PBE predicts that Ti6Na2O13 (space group C2/m, no. 12) has a ΔEf of -2.90 eV/atom. Experimentally, Ti6Na2O13 (C2/m) has a formation enthalpy of -3.12 eV/atom (powder, 298.15 K, hydrofluoric acid solution calorimetry).
r²SCANh gives CuRb2Cl4 (space group Cmce, no. 64) an isotropic shear modulus of 8.82 GPa, a polycrystalline elastic modulus E of 22.8 GPa, an aggregate Poisson's ratio of 0.295, a single-crystal elastic constant C11 of 43.4 GPa, a single-crystal elastic constant C12 of 11.6 GPa and a single-crystal elastic constant C13 of 11.6 GPa.
HSE06 predicts that magnetoplumbite (Fe12PbO19) has a ΔEf of -1.70 eV/atom.
r²SCANh gives Fe5Y3O12 (space group Ia-3d, no. 230) a ΔEf of -2.65 eV/atom. In experiments on Fe5Y3O12 (Ia-3d), the formation enthalpy is -4980 kJ/mol (cubic garnet, powder, 298 K, oxide melt drop solution calorimetry).
vdW-DF3-opt2 predicts that antifluorite Mg2Sn (space group Fm-3m) has an atomic volume of 25.8 Å3/atom. Experimentally, Mg2Sn (Fm-3m) has a volume of 25.80 Å³/atom (diffraction).
rev-vdW-DF2 predicts that Ni3P (space group I-4) has an a-axis length of 8.925 Å and a c-axis lattice parameter of 4.355 Å. When Ni3P (I-4) is measured, a = 8.954, c = 4.386 Å (tI32).
LDA gives CsCl-type TlI (space group Pm-3m, no. 221) an atomic volume of 33.5 Å3/atom. In experiments on it, the volume is 36.99 Å³/atom (diffraction).
r²SCAN+rVV10 predicts that Ga3Ce3Ge2O10S3 (space group P-62c, no. 190) has a calculated bandgap of 0.85 eV.